| Compound | Space group | Case | Functional | Atomic volume [Å³/atom] | experiment |
|---|---|---|---|---|---|
| Ga4NiPa2Te2 | I4/mmm, No. 139 | - | r2SCAN meta-GGA | 21.7 | - |
| LiPO3 | Cc | - | r2SCAN+rVV10 | 13.5 | LiPO3 (P21/c): volume 11.91 Å³/atom (diffraction) |
| HfSiSe | P4/nmm | - | r2SCAN+rVV10 | 18.1 | volume 18.27 Å³/atom (diffraction) |
| Pd3Ca | Pm-3m, No. 221 | - | r2SCAN meta-GGA | 17.1 | - |
| LiI·H2O | Amm2 | - | r2SCAN meta-GGA | 18.8 | - |
| TbNiBC | P4/nmm | - | r2SCAN meta-GGA | 12.1 | - |
| LuCsO2 | P21/m, No. 11 | - | r2SCAN+rVV10 | 18.8 | - |
| PdLaGe | P4/nmm, No. 129 | - | r2SCAN meta-GGA | 23.0 | - |
| ordered In2Sn0.5Ge1.5O7 | R-3m, No. 166 | - | r2SCAN meta-GGA | 10.9 | - |
| Sc2CCl2 | R-3m | - | r2SCAN+rVV10 | 18.0 | - |
| AgSrNa2H5 | I4/mcm, No. 140 | - | r2SCAN meta-GGA | 13.3 | - |
| W4KP5 | P63/mmc, No. 194 | - | DFT (PBE) | 16.6 | - |
| NiCoZr2 | Fm-3m, No. 225 | - | r2SCAN meta-GGA | 16.4 | - |
| LiKO | P4/nmm, No. 129 | - | r2SCAN meta-GGA | 12.9 | - |
| alpha-MoSi2 | I4/mmm | - | DFT (PBE) | 13.6 | volume 13.42 Å³/atom (diffraction) |
| Al3Zr4C6 | R3m, No. 160 | - | r2SCAN meta-GGA | 12.7 | - |
| BaB4O7 (barium tetraborate) | Pmn21, No. 31 | - | r2SCAN meta-GGA | 8.9 | - |
| ZnCuS2 | P-4m2, No. 115 | - | r2SCAN meta-GGA | 18.4 | - |
| Ruddlesden-Popper Sr2HfO4 | I4/mmm | - | r2SCAN meta-GGA | 15.2 | - |
| LaNi2Sn2 | P4/nmm | - | r2SCAN+rVV10 | 20.1 | - |
| ScHF | R-3m, No. 166 | - | vdW-DF-cx | 11.3 | - |
| Pt2YLu | Fm-3m, No. 225 | no spin | r2SCAN meta-GGA | 20.4 | - |
| Ag2SeO4 (silver selenate) | Fddd, No. 70 | - | r2SCAN meta-GGA | 14.7 | volume 14.60 Å³/atom (diffraction) |
| Al8Cu4Sm | I4/mmm, No. 139 | - | r2SCAN meta-GGA | 15.1 | - |
| CoLaGe | P4/nmm, No. 129 | - | r2SCAN+rVV10 | 20.6 | volume 20.60 Å³/atom (diffraction) |
| PdTlBi2 | P4/nmm | - | r2SCAN meta-GGA | 29.6 | - |
| Sn4HgTh | P4/mmm, No. 123 | - | r2SCAN+rVV10 | 26.4 | - |
| CeZrReOs3 | P-3m1 | - | DFT (PBE) | 17.9 | - |
| KVO2(OH)2 (potassium dihydrogen vanadate) | Fdd2, No. 43 | - | HSE06 hybrid DFT | 13.9 | - |
| K2ZrO3 (potassium zirconate) | P63/mcm, No. 193 | - | r2SCAN meta-GGA | 15.3 | K2ZrO3 (Pnma): volume 18.20 Å³/atom (diffraction) |
| ZnBeCaAs2 | P2/m, No. 10 | - | r2SCAN+rVV10 | 19.1 | - |
| MnNi2KO6 | R-3, No. 148 | - | r2SCAN+U | 13.4 | - |